Calculated properties

β-Li3TaO4 (C2/c) (+2% uniaxial strain along [001]) was studied in DD-RSH-CAM, where its calculated band gap equals 7.78 eV. When unstrained Li3TaO4 (C2/c) is measured, the smallest direct gap is 4.85 eV (diffuse reflectance). MgO was studied in HSEsol, where its calculated band gap equals 6.38 eV. In the lab, MgO (Fm-3m) shows a band gap of 7.8 eV.